First-principles data

1. AgPN2 in I-42d, at 12 GPa: HSE06 hybrid DFT computed smallest direct gap 4.464 eV
2. zinc germanium nitride (ZnGeN2) in R-3m, -1% biaxial strain in the (10-10) plane: DFT (PBEsol) computed smallest direct gap 1.075 eV; vs measured: unstrained ZnGeN2 (Pna21): band gap = 3.42 eV (powder)
3. M'-yttrium tantalate, -1.5% biaxial strain in the (010) plane, other dimensions held: DFT (PBEsol) computed smallest direct gap 4.436 eV; vs measured: unstrained YTaO4 (C2/c): band gap = 5.0 eV (transmittance)
4. InAl3N4 in P3m1, at 8 GPa: QSGW computed smallest direct gap 3.562 eV
5. Sr2ScNbO6 in Fm-3m, on the lattice of Ba2ScNbO6: DFT (PBEsol) computed smallest direct gap 2.692 eV
6. orthorhombic silver sulfate: evGW@r2SCAN computed smallest direct gap 4.220 eV
7. RbClF2 in C2/m: r2SCAN0 computed smallest direct gap 6.716 eV
8. La3YSc4S12 in Pm: HSE06 hybrid DFT computed smallest direct gap 2.798 eV